Simulation summary

rev-vdW-DF2 gives Pb4SSe3 [Pm] (P = 6 GPa) a mean electron mass of 0.10 electron masses.
GW (G0W0@PBE) predicts that MgZnO2 [I-42d] has a computed band gap of 3.83 eV. Experiment gives Mg0.5Zn0.5O (alloy) a band gap of 4.5 eV (film).
GW (G0W0@PBEsol) predicts that t-Te has a computed band gap of 0.44 eV. Experimentally, it has a band gap of 0.33 eV (298 K).
EAM (force field) predicts that Fe2PtNi [R-3m] has a volume of 12.0 Å³ per atom.
PBE+D3(BJ) predicts that Mo2S3Se [Cm] has a volume of 17.8 Å³ per atom.
HSE06@PBE predicts that MgS [F-43m] has a computed smallest direct gap of 4.360 eV.
vdW-DF-C09 gives ZnNiBi2 [P-3m1] an elastic Debye temperature of 215.3 K.
DFT (PBEsol) gives InAl3O6 [Cm] a mean electron mass of 0.32 electron masses.
DFT (PBEsol) gives HfZrSnGeO8 [Pm] (uniaxial strain ∥ [001]: -1%) a hole mass (harmonic mean over directions) of 1.738 m_e, an energy relative to the unstrained cell of 0.558 meV/atom and a uniaxial stress, positive in tension of -1.345 GPa.
DFT (PBEsol) predicts that Pb2SnTiO6 [P4/mmm] (P = 6 GPa) has a volume of 12.4 Å³ per atom.
PET-MAD-S 1.6 (machine-learned potential) predicts that hexagonal close-packed Mg has a volume of 22.8 Å³ per atom. In the lab, it shows a volume of 23.24 Å³/atom (diffraction).
PET-MAD-S 1.6 (machine-learned potential) gives a two-dimensional (2D) nanosheet of PbTe a mean in-plane Young's modulus of the sheet of 34.86 N/m.